First-principles data

With DFT (PBE), we obtain for CuAlSiSe4 (space group I-4) (+3% biaxial strain in the (001) plane, other dimensions held) a calculated minimum direct band gap of 1.389 eV.
As measured, unstrained RbH (Fm-3m) has an optical gap of 4.91 eV (at an unstated temperature, by optical transmission). Calculations on NaCl-type RbH (biaxial ε<sub>∥</sub> = -0.75%, (001) plane) with GW (G0W0@PBE) yield a calculated minimum direct band gap of 5.106 eV.
With DFT (PBE), we obtain for 2H delafossite CuAlO<sub>2</sub> (uniaxial strain ε = -1.5% along [0001]) a calculated minimum direct band gap of 2.562 eV.
Calculations on InSbSe<sub>2</sub>Te (space group #160) with HSE03 yield a calculated minimum direct band gap of 1.145 eV.
In the lab, unstrained CdZnSe2 (alloy, F-43m) shows a band gap of 2.1 eV (experimental value quoted from Adachi's 2009 compilation). Calculations on CdZnSe<sub>2</sub> (space group #156) (at the lattice parameters of CdZnS<sub>2</sub>) with HSE06@PBE yield a calculated minimum direct band gap of 1.890 eV.
With HSE06@PBE, we obtain for InGa<sub>2</sub>AlO<sub>6</sub> (space group #146) (ε = -4.5% along [1-100], all other strain components zero) a calculated minimum direct band gap of 4.480 eV.
Measurements on BN (hexagonal (h-BN), P63/mmc) find a smallest direct gap of 6.4 eV (film, 300 K, photocurrent spectroscopy). Calculations on w-BN (space group P63mc) with GW (G0W0@PBE) yield a calculated minimum direct band gap of 10.34 eV.
Calculations on a nanosheet of MgSnS<sub>2</sub> with PBE+rVV10L yield a calculated minimum direct band gap of 1.806 eV.